{"compound": "Dy2VO5", "space_group": "Pnma", "method": "r²SCAN+U, with PBEsol+U's ε∞", "ω_max(Γ) with LO–TO splitting [1/cm]": 930, "zero-frequency birefringence": 0.088}
{"compound": "hexagonal GaTe", "space_group": "P63/mmc", "method": "r²SCAN+D4", "remark": "without LO-TO splitting", "highest optical phonon frequency at Γ [1/cm]": 288, "experiment": "GaTe (P63/mmc): highest zone-centre phonon = 287 cm⁻¹ (by Raman spectroscopy, on a film)"}
{"compound": "moganite (SiO2)", "space_group": "C2/c", "method": "Boltzmann equation in r²SCAN", "coherence fraction κ_C/(κ_P + κ_C) at 300 K from r2SCAN BTE calculations [%]": 8.27, "lattice thermal conductivity anisotropy ratio κ_max/κ_min at 300 K (BTE, r2SCAN)": 2.12, "smallest principal value of the lattice thermal conductivity tensor at 300 K from the Boltzmann transport equation with r²SCAN [W/m-K]": 3.57, "average phonon linewidth-to-frequency ratio at 300 K from the Boltzmann transport equation with r2SCAN [%]": 1.78, "average lattice thermal conductivity at 300 K (r2SCAN) [W/m-K]": 5.86, "experiment": "SiO2 (amorphous, fused silica): thermal conductivity = 1.4 W/(m K) (bulk)"}
{"compound": "NiVO4", "space_group": "C2/c", "method": "HSE06", "computed minimum direct energy gap [eV]": 2.04}
{"compound": "tetragonal TlInTe2", "space_group": "I4/mcm", "method": "DD-r²SCANH with spin-orbit coupling", "DD-r²SCANH E_g(min. direct) − E_g(fundamental) [eV]": 0.00}
{"compound": "CaCo2Si2", "space_group": "I4/mmm", "method": "phonons alone in r²SCAN, at 300 K", "electron λ_mfp (300 K, r2SCAN, any SOC correction applied) [nm]": 14.7, "intrinsic (phonon-limited) resistivity ρ_e-ph at T = 300 K (r²SCAN plus SOC correction, if any) [μΩ·cm]": 11.52}
{"compound": "β-NbON", "method": "HSE06", "computed band gap [eV]": 2.8, "experiment": "NbON (P21/c): optical gap = 2.1 eV (at an unstated temperature, on a film)"}
{"compound": "ecandrewsite (ZnTiO3)", "system": "carriers: electrons", "method": "HSE06", "minimum eigenvalue of the electron effective mass tensor at the HSE06 level [m_0]": 2.57, "HSE06 electron effective mass along the heaviest direction [m_0]": 6.13, "assured electron density-of-states effective mass (HSE06) [m_0]": 9.81, "HSE06 Fermi surface complexity factor for electrons": 7.9, "assured HSE06 conduction-band complexity factor": 7.6, "minimum vertical separation between the two lowest conduction bands near the CBM (HSE06) [eV]": 0.09}